We ran SOGGA11 on rhombohedral BaAu₃ intermetallic (space group #166) (remark: doubtful) and found that its mean Fermi velocity is 7.000 10⁵ m/s. We ran r2SCAN on Ta2GeC (space group P63/mmc) and found that its density of states within about 0.2 eV of the Fermi level is 0.285 states/eV per atom. Experiment gives LaRu3B2 (P6/mmm) a volume of 13.63 Å³/atom (diffraction). We ran GAM on LaRu3B2 (space group P6/mmm) and found that its volume is 13.3 Å³ per atom. We ran r2SCAN on tetragonal InSn intermetallic (space group #123) (at 4 GPa) and found that its volume is 25.0 Å³ per atom. When tetragonal MgNi intermetallic (space group #123) is calculated with LDA, the volume is 13.0 Å³ per atom. When trigonal Hf₂TaSe₃Te₃ (space group #156) (-4.5% biaxial strain in the (0001) plane, other dimensions held) is calculated with rVV10 (remark: doubtful), the density of states within about 0.2 eV of the Fermi level is 0.474 states/eV per atom. When tetragonal CaAl₃Zn intermetallic (space group #107) is calculated with r2SCAN, the formation energy is -0.32 eV per atom. When Al5P4Sb (space group I-4m2) is calculated with GFN1-xTB (tight binding), the shear modulus (Hill average) is 23.23 GPa, the Young's modulus (Hill average) is 62.86 GPa, the elastic constant C11 is 123.3 GPa, the elastic constant C12 is 33.91 GPa, the elastic constant C13 is 56.16 GPa and the elastic constant C33 is 101.8 GPa. When orthorhombic TaRhIrAl intermetallic (space group #47) is calculated with HSEsol, the density of states within about 0.2 eV of the Fermi level is 0.441 states/eV per atom and the mean Fermi velocity is 5.382 10⁵ m/s. We ran r²SCAN+rVV10 on Cs2O (space group P-3m1) and found that its lowest optical phonon at the zone centre (negative if imaginary) is 53.32 cm⁻¹, its mean lattice thermal conductivity at 300 K is 1.066 W/(m K), its lattice thermal conductivity across the c axis at 300 K is 1.407 W/(m K), its lattice thermal conductivity along the c axis at 300 K is 0.386 W/(m K) and its mean lattice thermal conductivity at 300 K with a single isotope of each element is 1.066 W/(m K). We ran HSE06 on orthorhombic In₃AlSbN₃ (space group #25) and found that its formation energy is 0.08 eV per atom. When rhombohedral Al₂PSb (space group #160) (-4.5% biaxial strain in the (10-10) plane) is calculated with PBEsol, the energy relative to the unstrained cell is 42.36 meV/atom and the mean in-plane stress, positive in tension is -6.061 GPa. When CaCo2SiSb (space group I4mm) (+1.2% biaxial strain in the (001) plane) is calculated with HSE06, the density of states within about 0.2 eV of the Fermi level is 0.229 states/eV per atom, the energy relative to the unstrained cell is 3.218 meV/atom and the mean in-plane stress, positive in tension is 2.454 GPa. When WMoNiAl (space group F-43m) is calculated with PBEsol+DMFT, the largest lasting moment of a d shell in the paramagnet is 0.141 μB, the largest instantaneous moment of a d shell is 1.661 μB and the mass enhancement of the quasiparticles is 1.211. When CuHfN2 (space group I41/amd) is calculated with HSE06, the theoretical band gap is 0.00 eV. We ran PBEsol on tetragonal Al₇As₅Sb₂ (space group #119) and found that its lowest optical phonon at the zone centre (negative if imaginary) is 47.06 cm⁻¹. We ran LDA on orthorhombic Cu₂CdPbSe₂Te₂ (space group #42) (at 2 GPa) and found that its lowest optical phonon at the zone centre (negative if imaginary) is 39.08 cm⁻¹. When CsKZn2P2 (space group P-3m1) is calculated with WC (remark: doubtful: it includes the strain energy of another functional's geometry), the formation energy is -0.44 eV per atom. We ran B1WC on tetragonal CsAgBr₂ (cesium silver bromide) (space group #123) and found that its theoretical band gap is 2.41 eV. When tetragonal Ca₁₀CuAg intermetallic (space group #139) is calculated with HSE06, the volume is 37.3 Å³ per atom. We ran r2SCAN on trigonal Ga₈N₅P₃ (space group #156) and found that its volume is 14.4 Å³ per atom. In experiments on Mg2V2O7 (P-1), the static permittivity is 10.5 (polycrystal, microwave dielectric measurement). We ran r²SCAN+D3(BJ) on monoclinic Mg₂V₂O₇ (magnesium vanadium oxide) (space group #12) and found that its static dielectric constant is 39.1. When cubic RuSi₂ (ruthenium silicide) (space group #225) is calculated with PBEsol+SOC, the theoretical band gap is 0.00 eV. When Si0.75Ge0.25 (diamond-type random alloy, Fd-3m) is measured, the highest zone-centre phonon is 502 cm⁻¹ (film, 300 K, Raman scattering). When monoclinic GeSi₃ (space group #10) is calculated with Tersoff (force field) (remark: without LO-TO splitting), the highest zone-center phonon frequency is 529 cm⁻¹. When tetragonal SrCuSn intermetallic (space group #129) is calculated with HSE06 (remark: without LO-TO splitting), the highest zone-center phonon frequency is 161 cm⁻¹. When Ag5Al (space group P4/mmm) is calculated with EAM (force field) (remark: without LO-TO splitting), the highest zone-center phonon frequency is 243 cm⁻¹. When trigonal BaY₂S₃ (barium yttrium sulfide) (space group #164) is calculated with HSE06, the density of states within about 0.2 eV of the Fermi level is 0.324 states/eV per atom. When trigonal CaLaPd₂As₂ (calcium lanthanum palladium arsenide) (space group #164) (+3.6% uniaxial strain along [11-20]) is calculated with HSE12s+SOC, the density of states within about 0.2 eV of the Fermi level is 0.229 states/eV per atom and the uniaxial stress, positive in tension is 4.010 GPa. We ran r2SCAN on cubic NbNi₅ intermetallic (space group #216) (at 4 GPa) and found that its volume is 11.4 Å³ per atom. In the lab, CaMgSi (Pnma) shows a volume of 22.93 Å³/atom (296 K, diffraction). We ran PBEsol+D3 on cubic CaMgSi (calcium magnesium silicide) (space group #216) and found that its volume is 24.3 Å³ per atom. We ran PBEsol+D3 on lonsdaleite Ge and found that its theoretical band gap is 0.00 eV. When tetragonal Sc₂CuSi₂ (scandium copper silicide) (space group #127) is calculated with PET-OMAD-S (machine-learned potential), the shear modulus (Hill average) is 74.32 GPa, the Young's modulus (Hill average) is 179.5 GPa, the elastic constant C11 is 172.8 GPa, the elastic constant C12 is 54.92 GPa, the elastic constant C13 is 70.56 GPa and the elastic constant C33 is 186.7 GPa.